CrMn3Se6 (space group R3); HSE; calculated E_gap 0.00 eV
AuBaSb (space group I41md); r2SCAN+rVV10; calculated E_gap 0.00 eV
quadruple perovskite Cu3DyFe4O12 (space group Im-3); HSE (remark: 4f levels left out); calculated E_gap 2.06 eV
SnBr2 (tin dibromide) (space group Pnma); HSE; calculated E_gap 3.14 eV [measured: band gap 3.4 eV (powder, 300 K, diffuse reflectance)]